First-principles data

formula & space group & system & functional & remark & result & experimental value \\
\hline
(11-20) silver aluminum diselenide surface & R-3m & 5.6 Å thick film & TM & - & surface energy 0.53 J m⁻² & - \\
platinum monoboride & I4/mmm & - & DFT-PBEsol & - & formation energy from the elements -0.15 eV per atom & - \\
(10-10) Cu$_2$Ni$_2$Co surface & P-3m1 & 8.6 Å thick film & DFT-HSE06 & doubtful: the cells may be in different spin or electronic states, so their differences needn't come from the stated change & net magnetic moment μ 0.73 μ_B/atom & - \\
Zr4NiPtGe2Si2 & Cm & - & DFT-r2SCAN & - & Ni–neighbour distance averaged over the 4 closest atoms 2.386 Å; Pt–neighbour distance averaged over the 4 closest atoms 2.455 Å & - \\
zinc-blende BP & F-43m & (110) surface, 14.4 Å film & DFT-HSE06 & - & calculated lowest direct band-gap energy E$_{dir}$ 2.191 eV & BP (F-43m): smallest direct gap 4.25 eV (film, photo- and electroreflectance) \\
(001) monoclinic TiNi surface & - & 9.3 Å thick film & r2SCAN+rVV10 & - & calculated E$_g$ 0.00 eV & bulk TiNi (martensite, P21/m): band gap 0 eV (metallic, no gap) \\
ordered AgTe$_{0.5}$S$_{1.5}$ & Cc & - & DFT (LDA) & - & calculated E$_g$ 1.26 eV & - \\
Al$_5$Ga$_4$Zn & P-1 & point defect Si$_{\mathrm{Ga}}$ (site 2 of 2), 1/20 substitution & DFT-PBEsol & - & lattice parameter a 2.895 Å; unit-cell edge length b 2.878 Å; unit cell dimension c 19.63 Å; avg. dopant–NN distance (12 neighbors) 2.839 Å; volume change per atom -0.373 % & - \\
PbZrF6 & - & (110) film, about 9 Å thick, with Cl for the outermost F & WC & - & E$_{vac}$ − E$_{CBM}$ 3.63 eV & - \\
(001) CuAu$_2$ surface & I4/mmm & 17.2 Å thick film & DFT-HSE06 & doubtful & density of electronic states g(E) within roughly 0.2 eV on either side of the Fermi level 0.253 states/eV per atom & - \\
(0001) Zn$_3$Au$_3$Ca surface & P6$_3$/m & 10.5 Å thick film & DFT-r2SCAN & - & E$_{vac}$ − E$_F$ 3.25 eV & - \\
V$_3$TiN & P4/mmm & - & HISS & - & density of electronic states g(E) within roughly 0.4 eV on either side of the Fermi level 0.387 states/eV per atom & - \\